[SevenNet-l3i5 (machine-learned potential)] Tl2Ti2O7 (space group C2/m): bulk modulus B_0 = 101 GPa
[MACE-MPA-0 (machine-learned potential)] PbMgSn2S4 (space group Cmmm): bulk modulus B_0 = 57 GPa
[MACE-MPA-0 (machine-learned potential)] NbCo3 (space group R-3m): bulk modulus B_0 = 234 GPa
[DFT-LDA] ZrZnInAl (space group Pmmm): bulk modulus B_0 = 115 GPa
[r²SCAN] CoPd5Si3 (space group I-4m2): bulk modulus B_0 = 181 GPa
[rVV10] Ga2As2Se3Te3 (space group P2/m): bulk modulus B_0 = 39 GPa
[r²SCAN] Sc2CoIn (space group P4/mmm): bulk modulus B_0 = 85 GPa
[MACE-MPA-0+D3(BJ) (machine-learned potential)] ZnGe2O5 (space group P-1): bulk modulus B_0 = 93 GPa
[PET-OMat-S (machine-learned potential)] CoPtNi2Si4 (space group Pm): bulk modulus B_0 = 175 GPa
[GGA-PBEsol] Na3Ba3As2Bi (space group P-62m): bulk modulus B_0 = 31 GPa
[PET-OMat-S (machine-learned potential)] Ni3Zn2PtCu9 (space group Cm): bulk modulus B_0 = 153 GPa
[HSE] Ca7Sb3O2 (space group I4/mmm): bulk modulus B_0 = 49 GPa
[GGA-PBEsol] Zr2ZnAl (space group Pmmm): bulk modulus B_0 = 110 GPa
[SevenNet-0 (machine-learned potential)] CoMn2Ni6 (space group C2/m): bulk modulus B_0 = 147 GPa
[SevenNet-l3i5+D3(BJ) (machine-learned potential)] BaSr2GaO4F (space group I4/mcm): bulk modulus B_0 = 88 GPa
[PET-OMat-S (machine-learned potential)] Hf3Zr2CrN6 (space group P2/m): bulk modulus B_0 = 247 GPa
[r²SCAN] CO2 (space group I-42d): bulk modulus B_0 = 160 GPa [expt.: bulk modulus 136 GPa (V (partially collapsed β-cristobalite), EOS fit to 8-65 GPa data, XRD equation of state)]
[r²SCAN] Mo4NiGaS8 (space group F-43m): bulk modulus B_0 = 132 GPa
[GGA-PBEsol] CaLaAg (space group I4mm), on the lattice of CaLaZn: bulk modulus B_0 = 37 GPa
[r²SCAN] SnS2 (space group Fd-3m): bulk modulus B_0 = 45 GPa [expt.: SnS2 (berndtite, P-3m1): bulk modulus 29 GPa (single crystal, linear P-V fit to 5 GPa, static compression)]
[GGA-PBEsol] Sc4CoAu2Ga (space group R-3m): bulk modulus B_0 = 112 GPa
[GGA-PBEsol] VMn (space group Imma): bulk modulus B_0 = 259 GPa
[HSE] Ca2SeF2 (space group P-3m1), on the lattice of Ca2SF2: bulk modulus B_0 = 82 GPa
[MACE-MPA-0 (machine-learned potential)] ordered Ge0.875Sn0.125 (space group P-43m): bulk modulus B_0 = 65 GPa
[MACE-MPA-0 (machine-learned potential)] VTiAs2 (space group Pmc2_1), on the lattice of VCrAs2: bulk modulus B_0 = 200 GPa
[HSE06+D3(BJ)] C4Cl3CoO4Ge (space group R3): bulk modulus B_0 = 8 GPa
[MACE-MPA-0 (machine-learned potential)] SrO (space group P63/mmc): bulk modulus B_0 = 67 GPa [expt.: SrO (Fm-3m): bulk modulus 88 GPa (ultrasonics)]
[MACE-MPA-0 (machine-learned potential)] CsBe4P3 (space group P4/mmm): bulk modulus B_0 = 59 GPa
[GGA-PBEsol] wurtzite HgTe: bulk modulus B_0 = 42 GPa [expt.: HgTe (F-43m): bulk modulus 42.3 GPa]
[r²SCAN] Fe5Ge (space group P4/mmm): bulk modulus B_0 = 156 GPa
[r²SCAN] PbGe3SSe3 (space group Cm) (remark: doubtful: it relaxed to a cell whose proportions differ from the given one's by over 8%): bulk modulus B_0 = 33 GPa
[SevenNet-l3i5 (machine-learned potential)] Pt5Cu7 (space group Cmmm): bulk modulus B_0 = 198 GPa